{"formula": "ThSnBr6 (thorium tin bromide)", "sg": "P-31c", "xc": "r2SCAN+rVV10", "calculated minimum direct energy gap [eV]": 2.96}
{"formula": "LaAuO2 (lanthanum gold oxide)", "sg": "R-3m", "xc": "HSE06", "calculated minimum direct energy gap [eV]": 3.83}
{"formula": "ThPI", "sg": "R-3m", "xc": "HSE06", "calculated minimum direct energy gap [eV]": 1.79}
{"formula": "RbGeCl3", "sg": "R3m", "xc": "HSE06", "calculated minimum direct energy gap [eV]": 2.04, "measured": "RbGeCl3 (P21/m): optical gap = 3.9 eV (powder, UV-visible absorption edge)"}